GFN1-xTB (tight binding) run on Ge2Si in Imma, +1.5% shear strain between [001] and [100] finished: energy relative to the unstrained cell = 0.750 meV/atom, shear stress = 0.683 GPa
HSE06@PBE run on WMoSe₄, freestanding sheet, under an in-plane biaxial strain of +3% finished: ionization energy = 5.47 eV
PBE+D3 run on InAlSe2 in Cm, -1% uniaxial strain along [100] finished: computed smallest direct gap = 1.330 eV
MS2 run on orthorhombic LaTiNO₂ in Pmma finished: mean electron mass = 0.48 m_e
SevenNet-0 (machine-learned potential) run on orthorhombic NaAgS in Pnma (remark: without LO-TO splitting) finished: top optical phonon = 253 cm-1
PBEsol run on orthorhombic Cd₄STe₃ in Pmm2 (remark: without LO-TO splitting) finished: top optical phonon = 256 cm-1
WC run on rhombohedral CaBi₂SnO₆ in R3̄, (0001) plane strained biaxially by -0.75% finished: computed smallest direct gap = 2.695 eV
r2SCAN+D3(BJ) run on rhombohedral Li₄TaBiNb₂O₁₂ in R3, +1.5% uniaxial strain parallel to [0001] finished: mean electron mass = 2.42 m_e
SevenNet-l3i5 (machine-learned potential) run on trigonal Cd₂SSe in P3m1 finished: energy of formation = -0.63 eV/atom
MACE-MPA-0 (machine-learned potential) run on tetragonal RuAl₂ in I4/mmm (remark: without LO-TO splitting) finished: top optical phonon = 419 cm-1
HSE06 run on monoclinic ZrSiO₄ in P2 finished: computed smallest direct gap = 6.353 eV
CHGNet 0.3.0+D3(BJ) (machine-learned potential) run on trigonal InAlN₂ in P3m1, (0001) plane strained biaxially by -0.8% (remark: without LO-TO splitting) finished: top optical phonon = 657 cm-1
PBE+D3(BJ) run on W4S7Se in P3m1 finished: volume = 17.7 Å³/atom
PBE run on monoclinic KScCd₂F₈ in Cm, -1.5% uniaxial strain parallel to [010] finished: longest distance from Sc to its first shell of neighbours = 2.068 Å
PBEsol run on tetragonal Pb₂Ir₂O₅ in P4/mmm finished: lattice constant a = 5.547 Å, lattice constant c = 4.013 Å, density = 11.82 g/cm³, mean distance to the nearest neighbour = 2.144 Å
PBE run on orthorhombic HfTaSiGe in Pmm2 finished: energy of formation = -0.28 eV/atom
Tersoff (force field) run on zinc blende SiGe, +2.4% (110) biaxial strain, out-of-plane dimension fixed (remark: without LO-TO splitting) finished: top optical phonon = 427 cm-1; vs experiment: Si0.5Ge0.5 (diamond-type random alloy, Fd-3m): highest zone-centre phonon = 490 cm⁻¹ (film, 300 K, Raman scattering)
vdW-DF-C09 run on monoclinic Pb₂GeSiO₈ in C2/m finished: volume = 11.5 Å³/atom
PBEsol run on orthorhombic TiVGe₂ in Pmm2 (remark: doubtful: it includes the strain energy of another functional's geometry) finished: energy of formation = -0.37 eV/atom
GW (G0W0 from PBE) run on trigonal InGa₃N₄ in P3m1, +1% (0001) biaxial strain, out-of-plane dimension fixed finished: computed smallest direct gap = 1.164 eV; vs experiment: InGa3N4 (alloy, P63mc): band gap = 2.55 eV (film, 105 nm, 295 K, optical transmission)
PBE run on rhombohedral HfTiO₄ in R3̄m finished: computed band gap = 1.50 eV; vs experiment: HfTiO4 (orthorhombic, Pbcn): optical gap = 3.42 eV (film, as deposited, indirect allowed transition, XPS Hf:Ti 0.48:0.52, optical absorption)
SevenNet-0 (machine-learned potential) run on rock-salt NaCl in Fm-3m finished: energy of formation = -1.88 eV/atom; vs experiment: formation enthalpy = -411.15 kJ/mol (halite, 298 K)
PBEsol run on trigonal Ge₃C₂S₂ in P3, (0001) plane strained biaxially by +2% finished: computed band gap = 0.00 eV
PBEsol run on hexagonal Hf₄GaAlC₂ in P6̄m2 finished: density = 10.77 g/cm³, mean distance to the nearest neighbour = 2.423 Å, lattice constant a = 3.247 Å, lattice constant c = 14.10 Å, mean distance from the Hf site to its 3 nearest neighbours = 2.246 Å
GFN1-xTB (tight binding) run on BAs in P63/mmc finished: bulk modulus = 75 GPa; vs experiment: BAs (zinc blende, F-43m): bulk modulus = 148 GPa
PBEsol run on tetragonal Sr₂TiRuO₆ in P4/mmm, (100) plane strained biaxially by +1.2% (remark: doubtful) finished: energy relative to the unstrained cell = 2.872 meV/atom, mean in-plane stress, positive in tension = 3.673 GPa
MS2 run on tetragonal Na₂LiInP₂ in P4̄m2 finished: volume = 20.3 Å³/atom
PBEsol run on diaspore (HAlO2) in Pnma finished: lattice constant a = 9.411 Å, lattice constant b = 2.847 Å, lattice constant c = 4.361 Å, density = 3.410 g/cm³, mean distance to the nearest neighbour = 1.368 Å; vs experiment: a = 9.425, b = 2.845, c = 4.401 Å (diffraction, on the paper's own axes), density = 3.44 g/cm³ (diaspore, printed as specific gravity)
SevenNet-l3i5 (machine-learned potential) run on monoclinic TaNb₅Mo₆Al₄ in C2 finished: bulk modulus = 184 GPa
PBE run on AgCuCl2 in P3m1, +1.2% biaxial strain in the (0001) plane finished: mean electron mass = 0.21 m_e
PBE run on Pb5STe4 in I4/mmm, +1.5% uniaxial strain along [100] finished: lattice constant c = 32.22 Å, density = 7.711 g/cm³, mean distance to the nearest neighbour = 3.152 Å, shortest distance from S to its first shell of neighbours = 2.975 Å, longest distance from S to its first shell of neighbours = 3.249 Å, mean transverse strain = -0.446 %
r2SCAN run on monoclinic Pb₂CoV₂O₈ in P2₁/m finished: largest spin moment on one atom = 2.610 μB